1. VSSe [P3m1, No. 156]: AM05 computed E_gap 0.0 eV
2. Ta4MnCo [I422]: PET-OMat-S (machine-learned potential) E_form -0.1 eV per atom
3. T′-lanthanum copper oxide [I4/mmm, No. 139], biaxially strained by +1% in the (001) plane: r²SCAN computed E_gap 0.0 eV
4. Cs3Rb2CuSb2 [R-3m, No. 166]: rev-vdW-DF2 atomic volume 42 A^3/atom
5. 3R-MoTe2 [R3m]: r2SCAN+rVV10 computed E_gap 0.9 eV; vs measured: MoTe2 (2H, P63/mmc): band gap 0.88 eV (300 K, infrared measurement at ambient conditions)
6. chalcopyrite cadmium tin diarsenide, biaxially strained by +1.6% in the (110) plane: AM05 E(ε) − E(0) 4.304 meV/atom, average in-plane normal stress (+ tensile, − compressive) 1.526 GPa
7. AlHf4N4 [I4/m]: PET-OMat-S (machine-learned potential) G_Hill 69.93 GPa, polycrystalline Young's modulus (Hill) 185.7 GPa, elastic modulus C11 237.9 GPa, elastic modulus C12 178.9 GPa, elastic modulus C13 77.58 GPa, elastic modulus C33 499.3 GPa
8. Y2CN2O2 [P-3m1, No. 164]: GGA-PBEsol lowest optical phonon frequency at Γ (imaginary shown as negative) 120.4 cm^-1, average lattice thermal conductivity at 300 K 9.225 W m⁻¹ K⁻¹, κph(300 K) perpendicular to the c axis 10.65 W m⁻¹ K⁻¹, κL along the c axis at 300 K 6.364 W m⁻¹ K⁻¹, Tr(κL)/3 at 300 K with zero isotopic mass variance 9.228 W m⁻¹ K⁻¹
9. ReRh2Al3 [P4/mmm]: HSE06 atomic volume 13 A^3/atom
10. CsAuF6 [R-3m], +1% biaxial strain in the (0001) plane, other dimensions held: PBE0-1/3+SOC computed Eg^dir 6.498 eV, E(ε) − E(0) 0.328 meV/atom, average in-plane normal stress (+ tensile, − compressive) 0.255 GPa
11. BaCa2Al [P4/mmm], on the lattice of BaCa2Mg: r²SCAN phonon-limited basal-plane resistivity at 300 K 52.48 μΩ-cm, 300 K lattice-scattering resistivity along c 48.54 μΩ-cm, electron-phonon mass enhancement parameter λ 0.507, conduction-electron mean free path at 300 K 3.812 nm
12. Cd3STe2 [Cm, No. 8]: HISS atomic volume 31 A^3/atom
13. Cd5STe4 [I-4, No. 82]: HSE06 computed Eg^dir 1.522 eV
14. matlockite-type bismuth(III) oxychloride: BLYP+D3 E_form -1.3 eV per atom; vs measured: formation enthalpy -366.9 kJ/mol (298.15 K)
15. L12 PtNi3: HSEsol total magnetic moment per atom 0.7 μB per atom; vs measured: saturation moment per atom 0.38 μB (Cu3Au type (L1_2), ordered, annealed, ordered; extrapolated to 0 K)
16. OI2 [I41/amd, No. 141]: TASK density of states N(E) averaged over approximately EF ± 0.4 eV 0.472 states/eV per atom
17. Au5Li [P4/mmm, No. 123]: r²SCAN (remark: doubtful) density of states N(E) averaged over approximately EF ± 0.2 eV 0.232 states/eV per atom
18. BaCaAu2Ag2 [P-3m1, No. 164]: WC (remark: doubtful: it includes the strain energy of another functional's geometry) E_form -0.5 eV per atom
19. Lu4SnC2Sb [P-6m2]: HSE06 (remark: without LO-TO splitting) highest phonon wavenumber at q = 0 (without LO–TO splitting) 524 cm^-1
20. CsAgLi2Sn2S4 [Cm, No. 8], keeping the CsKLi2Sn2S4 lattice: HSE06 computed Eg^dir 2.083 eV
21. potassium calcium bromide (KCaBr3) [Cmcm, No. 63], biaxially strained by -0.75% in the (001) plane: GGA-PBEsol (remark: without LO-TO splitting) highest phonon wavenumber at q = 0 (without LO–TO splitting) 218 cm^-1
22. Ti3Sn [Pmmn, No. 59]: HSE06 computed E_gap 0.0 eV
23. Au2AgZn4 [R-3m]: GGA-PBEsol lowest optical phonon frequency at Γ (imaginary shown as negative) 38.48 cm^-1, phonon-limited basal-plane resistivity at 300 K 7.590 μΩ-cm, 300 K lattice-scattering resistivity along c 12.74 μΩ-cm, electron-phonon mass enhancement parameter λ 0.413, conduction-electron mean free path at 300 K 13.48 nm
24. LuSc3N4 [P-43m]: r²SCAN computed E_gap 2.7 eV